We ran PET-OMat-S (machine-learned potential) on Ga3In2P4Sb [Cm] and found that its volume is 24.6 Å³ per atom.
When scheelite-type NaO4I is calculated with PET-OMAD-S (machine-learned potential), the volume is 14.4 Å³ per atom. Experiment gives it a volume of 14.18 Å³/atom (diffraction).
When Ga2HgHf [P4/mmm] is calculated with r²SCAN, the density of states within about 0.2 eV of the Fermi level is 0.321 states/eV per atom, the mean Fermi velocity is 7.744 10⁵ m/s, the shear modulus (Hill average) is 40.69 GPa, the Young's modulus (Hill average) is 108.7 GPa, the elastic constant C11 is 157.1 GPa and the elastic constant C12 is 99.99 GPa.
When LaHfPO6 [P312] (on the lattice of LaHfSbO6) is calculated with GGA-PBEsol, the elastic Debye temperature is 370.6 K.
We ran rSCAN on SnNiAuAg [P3m1] (under an applied pressure of 10 GPa) and found that its density of states within about 0.2 eV of the Fermi level is 0.354 states/eV per atom.
When Zr3CrAl2C2 [P3m1] is calculated with GGA-PBEsol, the density of states within about 0.2 eV of the Fermi level is 0.473 states/eV per atom, the spin polarisation near the Fermi level is 4.11 % and the largest spin moment on one atom is 1.277 μB.
We ran HSE on ZnSe [I-43m] and found that its calculated smallest direct gap is 2.777 eV and its median energy of the optical transitions is 6.441 eV. In the lab, ZnSe (zincblende, F-43m) shows a band gap of 2.7 eV (298 K).
When TaCrSr2O6 [Fm-3m] (alternating spin-up and spin-down (001) planes) is calculated with r2SCAN0, the largest spin moment on one atom is 2.831 μB.